Computed values

formula & symmetry & case & method & remark & result & experimental value \\
\hline
RuPdGe2 & P21 & - & LDA & doubtful & DOS within ~0.2 eV of EF 0.179 states/eV per atom & - \\
ordered Sn0.25Si0.75 & #42 & +5.4% shear strain between [100] and [001] & LDA & without LO-TO splitting & top zone-centre optical mode 483 cm⁻¹ & - \\
Ta2MoOs & #225 & +1.5% biaxial strain in the (001) plane & SevenNet-l3i5 (machine-learned potential) & - & cell volume per atom 16.6 Å³/atom & - \\
Sb2FeGaO6 & #146 & -1.5% biaxial strain in the (0001) plane & SevenNet-0 (machine-learned potential) & - & E_strain 3.463 meV atom⁻¹; mean in-plane normal stress in the tension-positive convention -2.920 GPa & - \\
MgZn2O3 & Cm & Cm order with 39% unlike pairs & PBEsol & - & energy measured from that of the Cm ordering with an unlike-pair fraction of 44% 0.696 meV atom⁻¹ & - \\
SnPtS2Se2 & P-3m1 & - & PBE+D3(BJ) & - & cell volume per atom 21.3 Å³/atom & - \\
NaLaZr2O6 & #44 & -1% uniaxial strain along [010] & PET-MAD-S 1.6 (machine-learned potential) & - & cell volume per atom 13.4 Å³/atom & - \\
ordered Ta0.25Nb0.75C & #25 & +1.2% biaxial strain in the (100) plane & PBEsol & - & cell volume per atom 11.4 Å³/atom & - \\
CoSi & Fm-3m & - & PBEsol & - & ΔHf 0.05 eV atom⁻¹ & CoSi (P213): formation enthalpy = -100 kJ/mol (298 K) \\
HfGeO4 & #12 & - & SevenNet-0+D3(BJ) (machine-learned potential) & - & cell volume per atom 12.9 Å³/atom & HfGeO4 (I41/a): volume = 10.34 Å³/atom (diffraction) \\
TaTiSi4 & #38 & - & PET-OMat-S (machine-learned potential) & - & cell volume per atom 14.7 Å³/atom & - \\
alpha-Y & - & at 2 GPa & PBE & - & dilatation ΔV/V -4.481 % & - \\